DFT results

| Compound | Space group | Case | Functional | Remark | top zone-centre optical mode [cm⁻¹] | experiment |
|---|---|---|---|---|---|---|
| ZnAl2Se4 | I-4 | -2% uniaxial strain along [001] | r²SCAN | without LO-TO splitting | 374 | - |
| anti-Ruddlesden-Popper Ca4Sb2O | - | under biaxial strain of -1% in the (001) plane | GGA-PBEsol | without LO-TO splitting | 369 | - |
| half-Heusler NiHfSi | - | +2.25% uniaxial deformation along [001], cell otherwise fixed | PET-OMat-S (machine-learned potential) | without LO-TO splitting | 303 | - |
| tetragonal In4YN5 | I4/mmm, no. 139 | - | r²SCAN | without LO-TO splitting | 583 | - |
| cubic HfSrO3 | Pm-3m, no. 221 | - | GGA-PBE | without LO-TO splitting | 567 | - |
| rhombohedral ZrCu2SiO6 | R3, no. 146 | - | MACE-MPA-0 (machine-learned potential) | without LO-TO splitting | 638 | - |
| trigonal ordered W0.5Mo0.5N | P-3m1, no. 164 | - | PET-OMat-S (machine-learned potential) | without LO-TO splitting | 567 | - |
| HfSnO4 | Cmmm | - | GGA-PBEsol | without LO-TO splitting | 762 | - |
| alpha-Sn | Fd-3m, no. 227 | P = 1.5 GPa | optB88-vdW | without LO-TO splitting | 187 | Sn (diamond cubic (alpha-Sn), Fd-3m): highest zone-centre phonon 198 cm⁻¹ (film, 300 K, Raman spectroscopy) |
| orthorhombic TiSrO3 | Amm2, no. 38 | lattice parameters set to BaTiO3 values | GGA-PBEsol | without LO-TO splitting | 549 | unstrained TiSrO3 (cubic perovskite, Pm-3m): highest zone-centre phonon 546 cm⁻¹ (earlier experimental reports) |
| CsICl2 | R-3m | - | PBE+D3 | without LO-TO splitting | 248 | - |
| PbNbO3 | Pm-3m | - | GGA-PBEsol | without LO-TO splitting | 548 | - |
| α-GeTe | R3m | +1.5% uniaxial strain along [11-20] | PET-MAD-S 1.6 (machine-learned potential) | without LO-TO splitting | 146 | unstrained GeTe (rhombohedral ferroelectric, R3m): highest zone-centre phonon 127 cm⁻¹ (Raman scattering) |
| trigonal Cd3S2Se | P3m1, no. 156 | - | MACE-MPA-0+D3(BJ) (machine-learned potential) | without LO-TO splitting | 283 | - |
| CrCl3 | - | 2D sheet, +3% in-plane biaxial strain | GGA-PBE | without LO-TO splitting | 369 | - |
| GaAs | - | +2% uniaxial deformation along [111], cell otherwise fixed | vdW-DF-cx | without LO-TO splitting | 254 | unstrained GaAs (F-43m): highest zone-centre phonon 269 cm⁻¹ (far-infrared ellipsometry) |
| trigonal ordered Ga0.5Al0.5Sb | P3m1, no. 156 | - | PBE+D3(BJ) | without LO-TO splitting | 325 | - |
| tetragonal TiO2 | P42/nmc, no. 137 | - | CHGNet 0.3.0 (machine-learned potential) | without LO-TO splitting | 660 | TiO2 (rutile, P42/mnm): highest zone-centre phonon 826 cm⁻¹ (Raman-active B2g mode) |
| orthorhombic Hg7S6Se | Imm2, no. 44 | - | Stillinger-Weber (force field) | without LO-TO splitting | 347 | - |
| rhombohedral ordered InP0.6As0.4 | R3m, no. 160 | - | PET-OMat-S (machine-learned potential) | without LO-TO splitting | 308 | - |
| rutile SnO2 | - | under biaxial strain of +1.5% in the (001) plane | rigid-ion Morse (force field) | without LO-TO splitting | 823 | unstrained SnO2 (rutile, P42/mnm): highest zone-centre phonon 776 cm⁻¹ (B2g Raman) |
| orthorhombic Ta3Se2 | Aem2, no. 39 | - | MACE-MPA-0 (machine-learned potential) | without LO-TO splitting | 222 | - |
| cubic TiTe2 | Fd-3m, no. 227 | - | PET-OMAD-S (machine-learned potential) | without LO-TO splitting | 259 | - |
| tetragonal ordered Cd0.5Hg0.5S | P-4m2, no. 115 | lattice parameters set to CdHgSe2 values | GGA-PBE | without LO-TO splitting | 224 | - |